HSEsol run on Hf3SSe5 (space group P31m) finished: calculated band gap = 1.18 eV
PBEsol run on orthorhombic Na3 O4 Pu1 (space group Fmmm), +3.6% biaxial strain in the (001) plane finished: a = 6.835 angstrom, unit-cell parameter b = 9.945 angstrom, c = 12.93 angstrom, volumetric mass density = 5.700 g cm⁻³, average nearest-neighbor distance ⟨dNN⟩ = 2.211 angstrom, minimum first-shell coordination distance d_min of Na = 2.381 angstrom [experiment: Na3 O4 Pu1 (Fmmm): a = 6.651, b = 9.634, c = 13.303 Å (298 K, diffraction, on the paper's own axes)]